DFT results

[LDA] TaSnS4 (space group P2/m, #10), nanosheet, 2 layers thick: density of states N(E) averaged over approximately EF ± 0.2 eV = 0.382 states/eV per atom
[GGA-PBE] Cs2ZnCdCl3Br3 (space group P3m1, #156): atomic volume = 33.8 Å³/atom
[PBE+D2] MoSSe (space group P-6m2, #187), Mo_S⁰ defect, 24-atom supercell at +2% equibiaxial strain parallel to (0001), pure elements as reservoirs (remark: doubtful: it includes the strain energy of another functional's geometry): defect formation enthalpy ΔHf = 5.11 eV
[r²SCAN] Ta4C3Si (space group P63/mmc, #194): lattice parameter a = 3.184 Å, cell length c = 22.58 Å
[revPBE] W2MoS5Se, S_W⁰ defect (next to 5 S and 1 Se) in a sheet, 27-atom simulation cell, with respect to the elemental phases (remark: doubtful: it includes the strain energy of another functional's geometry): defect formation enthalpy ΔHf = 5.86 eV
[GGA-PBE] alpha-quartz GeO2 (space group P3221, #154), (0001)-oriented surface, 15.2 Å slab: ionisation energy = 8.36 eV
[GGA-PBE] cubic double perovskite Ba2CaOsO6: atomic volume = 15.0 Å³/atom [observed: volume = 14.60 Å³/atom (diffraction)]
[PBE+D3(BJ)] InGa2As3 (space group Imm2) (remark: doubtful: it includes the strain energy of another functional's geometry): enthalpy of formation = -0.24 eV atom⁻¹
[RPBE] hcp Ag, (0001)-oriented surface, 14.1 Å slab: calculated electronic band gap = 0.00 eV [observed: bulk Ag (Fm-3m): band gap = 0 eV (a metal, no gap)]
[GGA-PBEsol] La5YO9 (space group R3), N substituting for O (site 2 of 5), 1 in 18 (remark: doubtful: it includes the strain energy of another functional's geometry): energy of substitution = 5.44 eV
[LDA] Ge3Si12P (space group P1, #1), dopant pair: middle (remark: doubtful: it includes the strain energy of another functional's geometry): E(pair) − E(isolated defects) = 0.029 eV
[GGA-PBE] HfVGe (space group I4/mmm): enthalpy of formation = -0.61 eV atom⁻¹
[r²SCAN] InGa4AlN6 (space group P3, #143): mass per unit volume = 5.892 g cm⁻³, average nearest-neighbour interatomic distance = 1.938 Å, lattice parameter a = 5.601 Å, cell length c = 5.236 Å, mean Ga–neighbor distance (4 nearest neighbors) = 1.961 Å, mean In–neighbor distance (4 nearest neighbors) = 2.149 Å
[optB88-vdW] MgCd3O4 (space group Amm2, #38), (010)-oriented surface, 4.3 Å slab: calculated electronic band gap = 0.00 eV
[GGA-PBEsol] Zr4CP4 (space group I4/mmm, #139), (100)-oriented surface, 9.2 Å slab: average nearest-neighbour interatomic distance = 2.393 Å, slab thickness between the outermost nuclei = 7.664 Å, shortest interatomic distance d_min = 2.043 Å
[GGA-PBEsol] NiFe (space group R-3m), (10-10) surface, 3.6 Å film: density of states N(E) averaged over approximately EF ± 0.2 eV = 1.185 states/eV per atom, spin polarisation of the electronic states near the Fermi level = -69.80 %, maximum site-projected spin moment = 2.806 μ_B
[GGA-PBE] zinc blende HgSe (space group F-43m, #216) (remark: doubtful): VRH shear modulus G = 11.55 GPa, Hill Young's modulus EH = 31.74 GPa, C11 = 49.15 GPa, C12 = 38.08 GPa, C44 = 18.82 GPa, Poisson's ratio (Voigt–Reuss–Hill average) = 0.373 [observed: shear modulus = 14.8 GPa (isotropic average of measured elastic constants), C11 = 62.2 GPa (ultrasonic wave velocities), C12 = 51 GPa (single crystal), C44 = 22 GPa (cubic), Poisson's ratio = 0.361 (isotropic average of measured elastic constants)]
[GGA-PBEsol] thortveitite-type Sc2Si2O7, Al_Si defect, on 1 of 6 sublattice sites: net spin magnetisation per cell = 1 μ_B, maximum site-projected spin moment = 0.289 μ_B
[LDA] Mg6CuSb (space group Amm2, #38), Cd_Mg defect (next to 2 Cu and 10 Mg), 8.33% Cd doping: density of states N(E) averaged over approximately EF ± 0.4 eV = 0.347 states/eV per atom
[GGA-PBEsol] Ge3Sn3Si2 (space group Cm, #8) (remark: doubtful: it includes the strain energy of another functional's geometry): formation energy referenced to the Cm phases of Ge3Si5 and Ge3Sn5 = 44.35 meV per atom
[r²SCAN] HgZnSeTe (space group P3m1): lattice parameter a = 4.304 Å, cell length c = 7.208 Å, mass per unit volume = 6.786 g cm⁻³, average nearest-neighbour interatomic distance = 2.609 Å, shortest interatomic distance d_min = 2.573 Å
[PET-OMAD-S (machine-learned potential)] YTaC2 (space group R-3m, #166), Nb_Ta defect, on 1 of 7 sublattice sites: energy of substitution = 0.31 eV
[r2SCAN+D3(BJ)] Zr2SSe2Te (space group P3m1, #156), As_Se defect (site 4 of 4), on 1 of 12 sublattice sites (remark: doubtful): density of states N(E) averaged over approximately EF ± 0.4 eV = 0.316 states/eV per atom
[GGA-PBE] BaMnCoAs2 (space group I-4m2, #119), (100)-oriented surface, 4.0 Å slab: average nearest-neighbour interatomic distance = 2.527 Å, slab thickness between the outermost nuclei = 4.595 Å, shortest interatomic distance d_min = 2.274 Å
[GGA-PBEsol] Al2CS (space group P3m1, #156): lattice parameter a = 3.435 Å, cell length c = 6.026 Å, mass per unit volume = 2.644 g cm⁻³, average nearest-neighbour interatomic distance = 2.036 Å, shortest interatomic distance d_min = 1.909 Å
[GGA-PBEsol] InGaAlP3 (space group C2), Sn substituting for Ga (site 1 of 2), 1 in 6: lattice parameter a = 5.638 Å, b = 16.83 Å, cell length c = 5.622 Å, average distance from the impurity site to the 4 nearest atoms = 2.538 Å, per-atom volume change ΔV/V0 = 1.682 %
[GGA-PBE] Pb2Ge6S3Se5, nanosheet: ionisation energy = 4.78 eV
[GGA-PBE] Ta2GaC, thin (10-10)-oriented layer, film thickness ~8 Å, plane indexed on the ordered lattice, Mg replacing the outermost Ga atoms: density of states N(E) averaged over approximately EF ± 0.2 eV = 0.565 states/eV per atom
[GGA-PBEsol] Ba2Sr2Mg2P3Cl3 (space group Cm, #8): mass per unit volume = 3.270 g cm⁻³, average nearest-neighbour interatomic distance = 2.709 Å, lattice parameter a = 18.20 Å, b = 4.281 Å, cell length c = 9.380 Å, angle between the a and c axes of the conventional cell = 104.2 degrees
[r²SCAN] AlB2-type HfB2 (space group P6/mmm, #191), (11-20)-oriented surface, 6.3 Å slab: average nearest-neighbour interatomic distance = 1.996 Å, slab thickness between the outermost nuclei = 4.846 Å, shortest interatomic distance d_min = 1.751 Å
[rev-vdW-DF2] Ni2SbPS6 (space group P31m, #157), Cu_Ni defect, 25% Cu doping: lattice parameter a = 5.947 Å, cell length c = 6.214 Å, average distance from the impurity site to the 6 nearest atoms = 2.439 Å, per-atom volume change ΔV/V0 = 0.155 %
[GGA-PBEsol] LaIrSi3 (space group I4mm, #107): density of states N(E) averaged over approximately EF ± 0.2 eV = 0.323 states/eV per atom